Computed values

- LiNd (space group Pm-3m): DFT (r2SCAN) E_f 0.14 eV/atom
- LiCoSeCl (space group P4/nmm): r2SCAN+rVV10 E_f -1.12 eV/atom
- LaHf3N4 (space group P4/nmm), NM calculation: DFT (r2SCAN) volume per atom 14.7 Å³/atom
- Ni3Sn (space group Pmmn): DFT (r2SCAN) shear elastic modulus 67 GPa, modulus of elasticity 179 GPa
- KMgNiF7 (space group C2/m): DFT (r2SCAN) D_calc 3.44 g/cm³, signed distance to the hull of all other phases (positive above) 92 meV/atom, E_coh 3.94 eV/atom
- Sr2FeTiO6 (space group C2/m): DFT (r2SCAN) volume per atom 12.3 Å³/atom
- β-SrSi2 (space group I41/amd): derived from the RPA on formation and cohesion (on PBEsol's orbitals) compound E_f per Sr atom (RPA) -1.09 eV
- Ir3Al2Si4 (space group C2/m): DFT (r2SCAN) E_f -0.64 eV/atom
- Ni2MnTeO6 (space group R3): r2SCAN+U D_calc 6.04 g/cm³
- Li6NBr3 (space group P2_1/c): hybrid DFT (HSE06) calculated E_g 3.48 eV
- CsSmCdTe3 (space group Cmcm): DFT-PBE (remark: 4f moments left out) net magnetization 0.00 Bohr magnetons per atom
- Cs3Bi2Br9 (space group R3m): hybrid DFT (HSE06) calculated E_g 3.32 eV; vs measured: Cs3Bi2Br9 (layered vacancy-ordered perovskite, P-3m1): optical gap 2.46 eV (powder, UV-vis reflectance)